AgCa2Cl6Li (#146) | r²SCAN | volume per atom 24.5 A^3/atom
Mo2N (P42/mnm) | PET-MAD-S 1.6 (machine-learned potential) | volume per atom 12.3 A^3/atom; vs measured: Mo2N (I41/amd): volume 11.76 Å³/atom (diffraction)
C18H10F2N2 (#14) | HSE06+D3 | volume per atom 9.8 A^3/atom
CuMnO2 (#2) | PET-OMat-S (machine-learned potential) | volume per atom 12.1 A^3/atom; vs measured: CuMnO2 (C2/m): volume 11.38 Å³/atom (diffraction)
CSnTi2 MAX phase | LDA | volume per atom 14.1 A^3/atom
Au2BeSiTe4 (#121) | GGA-PBEsol | volume per atom 27.2 A^3/atom
Ba3Zn2Ge2 (Immm) | PET-MAD-S 1.6 (machine-learned potential) | volume per atom 30.9 A^3/atom
LuScTa2O8 (P2), +0.75% biaxial strain in the (100) plane | GGA-PBEsol | volume per atom 12.1 A^3/atom
LiSr2AuO4 (P4/mmm), -2% biaxial strain in the (001) plane | r²SCAN | volume per atom 13.5 A^3/atom
HfS3Se3Zr2 (#8), +1.6% (001) biaxial strain | r²SCAN+D3(BJ) | volume per atom 24.5 A^3/atom
Cl2IKLi2 (#121) | HSE | volume per atom 27.2 A^3/atom
CdHgMgSe3 (#20) | PET-MAD-S 1.6+D3(BJ) (machine-learned potential) | volume per atom 27.8 A^3/atom
Al3As4BiIn2 (#119) | GGA-PBEsol | volume per atom 26.6 A^3/atom
Ga2GdSb (#123) | GGA-PBEsol | volume per atom 21.3 A^3/atom
AsAt3P2Sr6 (#12), under uniaxial strain of +2% in the [100] direction | GGA-PBEsol | volume per atom 35.4 A^3/atom
AgCu2Ni (#10), +1% (100) biaxial strain | GGA-PBEsol | volume per atom 12.6 A^3/atom